Calculations on Ba2CaRuO6 (I4/m) with SevenNet-l3i5 (machine-learned potential) (remark: not the ground state) yield an atomic volume of 15.1 A^3/atom.
With HSE, we obtain for NaScCuAgCl6 (R3) (remark: doubtful: the cell and its end members may not have kept one structure) a mixing energy relative to NaScAg2Cl6 and NaScCu2Cl6 in the R3 structure of 7.674 meV per atom.
Calculations on Sc2TiN2 (R-3m) with PET-MAD-S 1.6 (machine-learned potential) yield a compression modulus of 129 GPa.
Calculations on ZrTiCu (I4mm) with r²SCAN yield a lowest q = 0 optical phonon frequency ν_opt (minus sign if imaginary) of 151.4 cm⁻¹.
In the lab, SrO (Fm-3m) shows a highest zone-centre phonon of 227 cm⁻¹ (infrared dielectric response). With r²SCAN, we obtain for zinc-blende SrO (F-43m) (remark: without LO-TO splitting) a highest-frequency Γ mode without LO–TO splitting of 325 cm⁻¹.
Calculations on SrSn2S3 (I4/mmm) with r²SCAN yield a mh* (harmonic average over directions) of 0.093 m_e and a median optical transition energy of 2.485 eV.
Calculations on YScSe2O6F2 (Pm) with r²SCAN (remark: doubtful) yield a mh* (harmonic average over directions) of 2.000 m_e.
With BEEF-vdW, we obtain for AgTaCl6 (R-3) (-0.75% biaxial strain in the (0001) plane) a lowest q = 0 optical phonon frequency ν_opt (minus sign if imaginary) of 34.01 cm⁻¹.
Calculations on Cs4KF5 (I4) with GGA-PBEsol yield a VRH shear modulus G of 11.21 GPa, a polycrystalline Young's modulus (Hill) of 29.20 GPa, an elastic stiffness c11 of 46.04 GPa, an elastic stiffness c12 of 17.34 GPa and an elastic stiffness c13 of 13.73 GPa.
Experiment gives unstrained NiTi (P21/m) a volume of 13.70 Å³/atom (diffraction). With LDA, we obtain for B33 NiTi (Cmcm) (-1% biaxial strain in the (001) plane) an atomic volume of 12.7 A^3/atom.
Calculations on Sr2PbS3 (P-3m1) with PET-OMat-S (machine-learned potential) yield an E_f of -1.62 eV per atom.
With HSE, we obtain for TaPt2 (Cmcm) (remark: doubtful: it includes the strain energy of another functional's geometry) an E_f of -0.94 eV per atom.
Calculations on YMn2Ga2C (P4/mmm) (-3% uniaxial strain along [100]) with HSE yield a calculated band gap Eg of 0.00 eV.
With MS0, we obtain for ZrPbTe (P4/nmm) an atomic volume of 25.3 A^3/atom.
With GGA-PBEsol, we obtain for Au2HPS4 (P1) a mean clamped-ion dielectric constant of 6.381 and a zero-frequency electronic refractive index (directional average) of 2.526.
Calculations on In2BNP2 (Cm) (-0.75% uniaxial strain along [001]) with HSE yield a calculated lowest direct band-gap energy E_dir of 0.684 eV, a strain energy per atom of 0.387 meV per atom and a uniaxial tensile stress (negative in compression) of -0.971 GPa.